When FeCu₃ (P4/mmm, #123) ((001) in-plane biaxial strain of +2.4%) is calculated with PET-OMat-S (machine-learned potential), the volume is 12 Å³/atom. When cubic KCdF₃ is calculated with PBE+D4, the volume is 18 Å³/atom. Experiment gives KCdF3 (Pnma) a volume of 16.13 Å³/atom (diffraction). When P₄S₅ (P2₁/m, #11) (+1.5% [001] uniaxial strain) is calculated with r2SCAN+D3(BJ), the volume is 23 Å³/atom. In experiments on unstrained P4S5 (P21/m), the volume is 23.20 Å³/atom (diffraction). We ran MACE-MPA-0 (machine-learned potential) on AgLiTa₂S₆ (Cmmm, #65) and found that its volume is 21 Å³/atom. We ran DFT-PBEsol on InS (Pnnm, #58) (relaxed from the Pnnm structure) and found that its volume is 23 Å³/atom. As measured, InS (Pnnm) has a volume of 23.29 Å³/atom (diffraction). We ran r2SCAN+rVV10 on AuTlH₄ (Cmmm, #65) and found that its volume is 13 Å³/atom. When Li2PNO2 (Cmc21) (+3% biaxial strain in the (010) plane) is calculated with revPBE+D3(BJ), the volume is 10 Å³/atom. We ran rVV10 on GeBiSbTe₄ (R3m, #160) and found that its volume is 33 Å³/atom. When zinc-blende SnC (F-43m) is calculated with DFT-PBE, the volume is 16 Å³/atom. When Gd₃Os₂Ge₃ (Cmcm, #63) is calculated with PBE+U, the volume is 21 Å³/atom. We ran DFT (r2SCAN) on wurtzite ZnS (P63mc) and found that its volume is 19 Å³/atom. Experimentally, it has a volume of 19.81 Å³/atom (diffraction). We ran DFT-PBE on Ca3Ni4Ga4 (I-43m) and found that its volume is 18 Å³/atom.